## Ge5Si [P3m1]
GGA-PBEsol results
volume: 22.3 Å³/atom

## In4Al2PSb5 [P3m1]
rVV10 results
volume: 32.9 Å³/atom

## IrPd [P-6m2]
HSE12 results
volume: 14.3 Å³/atom

## CdB2PbO6 [R-3]
r2SCAN+rVV10 results
volume: 11.2 Å³/atom

## Ba4SnSiTe8 [Pm]
MACE-MPA-0 (machine-learned potential) results
volume: 39.8 Å³/atom

## Hf2MoAg [P4/mmm]
MACE-MPA-0 (machine-learned potential) results
volume: 19.2 Å³/atom

## Ga4Te2SeS [R3m]
rVV10 results
volume: 27.7 Å³/atom

## Ca2Mg2Se3S [Amm2]
HSE06 results
volume: 24.9 Å³/atom

## Pt3SSe5 [R3]
rVV10 results
volume: 21.4 Å³/atom

## TeBr3 [Cm], at 1 GPa
r2SCAN+D3(BJ) results
volume: 32.1 Å³/atom

## Cs6Br5Cl [P-62m]
GGA-PBEsol results
volume: 45.5 Å³/atom

## Ta2RuRh [Fm-3m]
MS-PBEl results
volume: 15.8 Å³/atom

## Y2O2Te [P-3m1]
r2SCAN-L results
volume: 18.9 Å³/atom

## Cd3Zn2SeS3Te [Cm]
optB88-vdW results
volume: 26.1 Å³/atom

## OsIr3 [Cmmm]
LDA results
volume: 13.8 Å³/atom

## TiCuB [Cmcm], -0.75% biaxial strain parallel to (001)
r2SCAN+D3(BJ) results
volume: 10.5 Å³/atom

## RbKTl2Br2Cl2 [P2/m]
LDA results
volume: 32.3 Å³/atom

## ZrSnSSe3 [P3m1], under 2 GPa
rVV10 results
volume: 24.6 Å³/atom

## Ga3Al2P5 [I-4m2]
PBEsol+D3(BJ)+SOC results
volume: 19.8 Å³/atom

## Hf2InS [R3m]
r²SCAN results
volume: 19.9 Å³/atom

## MgLi2SnTe4 [I-4]
r²SCAN results
volume: 33.1 Å³/atom

## NiAs-type TiSe [P63/mmc], +1% biaxial strain in the (11-20) plane
r²SCAN results
volume: 17.3 Å³/atom
measured: unstrained TiSe (P63/mmc): volume 17.06 Å³/atom (diffraction)

## Ca3Al2S6 [R3]
r2SCAN+rVV10 results
volume: 24.4 Å³/atom

## Ti4C5 [I4/m]
MACE-MPA-0 (machine-learned potential) results
volume: 11.1 Å³/atom